hexagonal TiNb2C (P63/mmc) by LDA → electronic density of states near the Fermi level (within about 0.2 eV) 1.167 states/eV per atom
tetragonal ordered WGe0.5Si1.5 (I41md), +2% uniaxial strain along [001], other dimensions held by r2SCAN+rVV10 → computed VBM–CBM gap 0.00 eV
tetragonal Al2NP (P-4m2), on the lattice of Ga2NP by LDA (remark: doubtful) → electronic density of states near the Fermi level (within about 0.2 eV) 0.093 states/eV per atom
tetragonal ordered Sn0.5Ge2.5N4 (I-4) by PET-MAD-S 1.6 (machine-learned potential) → elastic tensor component C44 137.6 GPa, ν_VRH 0.285, theoretical Vickers hardness (H_v, empirical model) 14.17 GPa, longitudinal sound speed in the polycrystalline material 7.255 km/s, transverse sound velocity v_t of the polycrystalline aggregate 3.977 km/s, Θ_D (elastic) 578.6 K
triclinic Pb5Sn6Si (P1) by PET-OMat-S (machine-learned potential) → wavenumber of the lowest-lying optical phonon at the Brillouin zone centre (negative if imaginary) 15.34 1/cm
monoclinic Sn3Si4C5Ge2 (Cm), -1.6% biaxial strain in the (001) plane by SevenNet-0 (machine-learned potential) → direction-averaged in-plane stress σ_ip (positive for tension) -2.503 GPa
Cs2AgInCl6 (P4/mmm) by PBEsol → crystal density 4.086 g/cm^3, average nearest-neighbor distance 2.736 Å, lattice constant a 5.183 Å, cell parameter along the c axis 10.61 Å, mean In-site bond distance (CN = 6) 2.548 Å
tetragonal Cu2CN2 (I4/mmm), -1.5% biaxial strain in the (100) plane by vdW-DF-cx → computed VBM–CBM gap 0.38 eV
WMoSSe3 (P3m1), +4.5% shear strain between [1-100] and [11-20] by LDA → computed VBM–CBM gap 0.78 eV
pyrochlore Zr2La2O7 by RPBE → average electron effective mass 1.18 mₑ
tetragonal GaAuK2I6 (P4/mmm) by SevenNet-0 (machine-learned potential) (remark: without LO-TO splitting) → maximum zone-center phonon frequency (no LO-TO splitting) 118 1/cm
orthorhombic MoWTaN3 (Amm2) by r2SCAN → E_form -0.66 eV/atom
Al4P3As (Amm2) by rSCAN → atomic volume 21.1 Å3/atom
trigonal ZrTe2 (P-3m1), on the lattice of RhTe2 by PBE+D3(BJ) → computed VBM–CBM gap 0.00 eV
B3NPAs (Cm) by TPSS → atomic volume 10.5 Å3/atom
B2 HgLa by CHGNet 0.3.0 (machine-learned potential) → atomic volume 30.2 Å3/atom [experimental value: volume 28.25 Å³/atom (diffraction)]